Ru7Rh2Pt (P-6m2, No. 187), point defect Ag_Ru (site 3 of 4), 4.76% Ag doping by DFT (PBEsol) -> electronic DOS in a window of about ±0.4 eV centered on the Fermi energy 1.007 states/eV per atom
LaMnRuC2 (I-4m2), neutral Ru vacancy, 25-atom cell by r2SCAN meta-GGA -> spin polarisation in the vicinity of the Fermi level -2.95 %, total spin moment ms of the cell 11.57 Bohr magnetons, largest single-site spin moment (m_max) 2.802 Bohr magnetons
Ti6WCo5 (Immm, No. 71) by mBEEF -> net magnetization 0.28 μB per atom
Sr2Au3Zn4Al (C222), Hg substituting for Au (5-fold site), 1 in 9 by DFT (PBEsol) -> electronic DOS in a window of about ±0.4 eV centered on the Fermi energy 0.447 states/eV per atom
Sr2Zn2In3Ga3 (C2) by DFT-LDA (remark: doubtful: it includes the strain energy of another functional's geometry) -> ΔHf -0.37 eV atom⁻¹
PdAuBi4 (P21/c, No. 14), (010) surface, 3.4 Å thick by r2SCAN meta-GGA -> surface energy per unit area 0.48 J m-2
Sc3NbPd12 (P4/mmm), neutral Pd vacancy (site 3 of 5), 32-atom cell by r2SCAN+D3(BJ)-ATM -> electronic DOS in a window of about ±0.4 eV centered on the Fermi energy 0.342 states/eV per atom
Tl4SSe (C2/m, No. 12), (010) surface, 6.5 Å thick by DFT (PBEsol) -> valence band maximum below the vacuum level 4.06 eV
La5SiTe4 (I4/m, No. 87) by r2SCAN meta-GGA -> electronic DOS in a window of about ±0.4 eV centered on the Fermi energy 0.541 states/eV per atom
chalcopyrite CuAlSe2 (I-42d, No. 122), point defect Li_Al, 1/8 substitution by DFT (PBEsol) -> substitutional energy 0.67 eV
Hg3Zn3S4Te2 (Cm, No. 8) by PET-OMat-S (machine-learned potential) -> bulk modulus K 48 GPa
Y2FeZnC (P4/mmm, No. 123) by DFT-LDA -> electronic DOS in a window of about ±0.4 eV centered on the Fermi energy 0.516 states/eV per atom
Pb2SnSe2Te (P3m1, No. 156), point defect Bi_Sn, 1/4 substitution by PET-OMat-S (machine-learned potential) -> substitutional energy 0.48 eV
MgTaIrZn (F-43m, No. 216) by r2SCAN meta-GGA -> average volume per atom 15.5 Å³/atom
KO (Cmce, No. 64), (110) surface, 7.2 Å thick by HISS (remark: doubtful: it includes the strain energy of another functional's geometry) -> surface energy per unit area 0.38 J m-2
Ge2PtSe2Te2 (C2/m, No. 12), 2D form, 3-layer slab by DFT-LDA -> theoretical bandgap 0.16 eV
Sc5Co2 (C2/c, No. 15), (001) surface, 12.6 Å thick by DFT (PBEsol) -> theoretical bandgap 0.00 eV
TbRu3B2 (P6/mmm, No. 191) by r2SCAN meta-GGA -> electronic DOS in a window of about ±0.4 eV centered on the Fermi energy 0.856 states/eV per atom, spin polarisation in the vicinity of the Fermi level -20.08 %, largest single-site spin moment (m_max) 5.940 Bohr magnetons
TiCrAs (P-62m, No. 189), (10-10) surface, 22.7 Å thick by r2SCAN meta-GGA (remark: doubtful) -> net magnetization 0.64 μB per atom
CdZn3Se2Te2 (Cm, No. 8), (010) surface, 10.5 Å thick by DFT (PBEsol) -> surface energy per unit area 0.28 J m-2
Ca2Au3InAl2Ga2 (I212121) by r2SCAN meta-GGA -> electronic DOS in a window of about ±0.4 eV centered on the Fermi energy 0.378 states/eV per atom, alloy formation enthalpy from the P-4m2 parent compounds Ca2Au3InGa4 and Ca2Au3InAl4 -0.484 meV per atom
TiCu2Al (Fm-3m, No. 225) by r2SCAN meta-GGA -> unit cell dimension a 5.984 Å [experiment: a = 6.024 Å (diffraction)]
Sr3MnN3 (P63/m) by DFT (PBEsol) -> average volume per atom 18.5 Å³/atom
TaPtGe (P21/m, No. 11) by optB86b-vdW -> electronic DOS in a window of about ±0.4 eV centered on the Fermi energy 0.383 states/eV per atom
Y3NiGa3Sn2 (P-62m, No. 189) by DFT (PBEsol) -> bulk modulus K 77 GPa
ZrTiTe4 (P2/m) by rev-vdW-DF2 -> electronic DOS in a window of about ±0.4 eV centered on the Fermi energy 0.453 states/eV per atom
YbAu2 (I4/mmm, No. 139), point defect Ta_Yb, 1/9 substitution by r2SCAN meta-GGA -> unit cell dimension a 3.689 Å, lattice parameter c 8.967 Å, ⟨d⟩ from the doped site to its 10 NNs 2.887 Å, per-atom volume change ΔV/V0 -2.392 %
CaY2Ru (P4/mmm, No. 123), (110) surface, 4.8 Å thick by HSE06 hybrid DFT -> E_vac − EF 3.11 eV
YbCr4Al8 (I4/mmm, No. 139) by r2SCAN meta-GGA -> electronic DOS in a window of about ±0.4 eV centered on the Fermi energy 0.710 states/eV per atom
PdNi3 (P4/mmm, No. 123), (110) surface, 7.3 Å thick by mBEEF (remark: doubtful: it includes the strain energy of another functional's geometry) -> surface energy per unit area 1.82 J m-2
YMnFeSi2 (I-4m2, No. 119), (100) surface, 5.8 Å thick by r2SCAN meta-GGA (remark: doubtful: it includes the strain energy of another functional's geometry) -> surface energy per unit area 2.03 J m-2
Fe2Co2Pd, (101) surface slab, thickness t ≈ 11 Å (ordered-cell indices), Pt substitution at the outermost Co sites by r2SCAN meta-GGA (remark: doubtful: the cells may differ in a second way, such as a distortion that only some of them made, so their differences needn't come from the stated change) -> net magnetization 1.84 μB per atom